First-principles data

Y2ScIn3AlGaN8 in Cm / PBEsol (remark: doubtful: it includes the strain energy of another functional's geometry) / formation energy from the elements -0.75 eV/atom
trigonal Pt2Al3 in P-3m1, No. 164, (10-10) surface plane, 14.6 Å slab / PBE (remark: doubtful: it includes the strain energy of another functional's geometry) / γ_surf 1.82 J/m2
alpha-molybdenum disilicide in I4/mmm, No. 139, (110) surface plane, 6.8 Å slab / r2SCAN / electronic DOS g(E_F) 0.495 states/eV per atom
rhombohedral Sb2STe2 in R3m, No. 160, isolated sheet, number of layers: 1 / MACE-MPA-0+D3(BJ) (machine-learned potential) / cleavage energy E_cl 0.52 J/m2
AlB2-type YB2 in P6/mmm / rSCAN / average DOS within approximately ±0.4 eV of the Fermi level 0.284 states/eV per atom
Sb3GaSe4Te2, sheet / PBEsol (remark: doubtful) / electron affinity 4.76 eV
damiaoite (PtIn2), Pd_Pt, substituted fraction x = 1/8 / PET-OMAD-S (machine-learned potential) / substitution energy 0.20 eV
layered hexagonal aluminum nitride, (10-10) surface plane, 8.6 Å slab / PBE+D3(BJ) (remark: doubtful: it includes the strain energy of another functional's geometry) / γ_surf 2.31 J/m2
NiAl in P6/mmm / EAM (force field) / V/N 13.6 Å^3/atom [measured: NiAl (Pm-3m): volume 11.96 Å³/atom (diffraction)]
monoclinic Ni3Zn2Sn2 in C2/m, No. 12, (001) surface plane, 14.1 Å slab / PBEsol / average distance from each atom to its closest neighbor 2.449 angstrom / separation of the film's two opposite outermost atomic planes 12.49 angstrom / min. internuclear distance 2.339 angstrom
monoclinic Zr3MoC4 in C2/m, No. 12, (010) surface plane, 6.5 Å slab / r2SCAN+rVV10 / WF 3.58 eV
trigonal magnesium germanium nitride (MgGeN2) in P3m1, No. 156, (11-20) surface plane, 6.5 Å slab / PBE+D3(BJ) / electron affinity 3.82 eV
trigonal TiSnS3Se in P3m1, No. 156, neutral Se_S (site 1 of 6), simulation box of 36 atoms / r2SCAN+D3(BJ) / mean outward relaxation of the nearest neighbours around the defect 0.053 angstrom / maximum atomic displacement in the host lattice 0.069 angstrom
orthorhombic ordered K0.6Na0.4Cl in Immm, No. 71, (010) surface plane, 6.1 Å slab / PBEsol / average distance from each atom to its closest neighbor 2.906 angstrom / separation of the film's two opposite outermost atomic planes 3.616 angstrom / min. internuclear distance 2.765 angstrom
orthorhombic ordered Ge0.5Si0.5O2 in Pmn21, No. 31, N_O (next to 1 Ge and 2 Si), 12.5% N doping / PBE / theoretical largest energy gap near the Fermi level 1.473 eV / theoretical gap between the highest occupied and lowest unoccupied levels 0.429 eV
LiMgH3 in R3c, (11-20) surface, 9.9 Å film / revPBE / ionization potential (IP) 5.35 eV
CuPt-ordered InGaP2 in R3m, (11-20) surface, 6.1 Å film / PBEsol / electron affinity 4.71 eV
orthorhombic ordered TiSi0.75Ge0.25 in Fmmm, No. 69, Zr_Ti (site 2 of 2), substituted fraction x = 1/16 / r2SCAN / average DOS within approximately ±0.4 eV of the Fermi level 0.555 states/eV per atom
monoclinic Sn4Hf3GeN8 in Pm, No. 6 / optB88-vdW / m_e* 0.59 m_e
monoclinic SnSSe in C2/m, No. 12, isolated sheet, N = 3 layers / r2SCAN+D3(BJ) / electron affinity 5.27 eV
cubic BeCo2Si in Fm-3m, No. 225, neutral V_Be, simulation box of 32 atoms / PBEsol (remark: doubtful) / average DOS within approximately ±0.4 eV of the Fermi level 0.333 states/eV per atom
Sr3LaSi8 in R32, Ga substituting for Si (site 1 of 2), 1 in 16 / optB88-vdW (remark: doubtful: it includes the strain energy of another functional's geometry) / substitution energy -0.32 eV
tetragonal PtCuAl4 in I422, No. 97, neutral Cu_Al, relative to the pure elements, supercell of 24 atoms / r2SCAN (remark: doubtful: it includes the strain energy of another functional's geometry) / defect formation energy 0.75 eV
alpha-PbF2 in Pnma, (001) surface, 7.6 Å film / r2SCAN / electron affinity 1.71 eV
TaMoTe4, sheet / WC / formation energy from the elements -0.19 eV/atom
monoclinic LiPSe2 in Cc, No. 9, neutral Li_P, +2.4% biaxial epitaxial strain on (100) (ordered-phase indexing), 32-atom simulation cell, elemental phases as reference / PBEsol+D3(BJ) (remark: doubtful: it includes the strain energy of another functional's geometry) / defect formation energy -0.09 eV
GaAl2N3 in Imm2, (010) surface, 14.1 Å film / PBEsol / ionization potential (IP) 5.65 eV
monoclinic W2MoCrN4 in Cm, No. 8 / PBEsol / lattice parameter a 7.399 angstrom / b-axis length 2.828 angstrom / lattice constant c 7.388 angstrom
BeFeNiSi, (110) thin film, ~8 Å thick, outermost Be replaced by Zn / PBE / average DOS within approximately ±0.2 eV of the Fermi level 0.585 states/eV per atom / spin polarization near E_F -32.28 %
δ2-molybdenum mononitride, (10-10) surface plane, 5.0 Å slab / PBE (remark: doubtful: it includes the strain energy of another functional's geometry) / γ_surf 0.71 J/m2
CuPt-ordered GaP0.5As0.5, (11-20) surface plane, 4.0 Å slab / PBE0@PBE / ionization potential (IP) 6.19 eV
FePTe3, isolated sheet / rVV10 / ionization potential (IP) 4.88 eV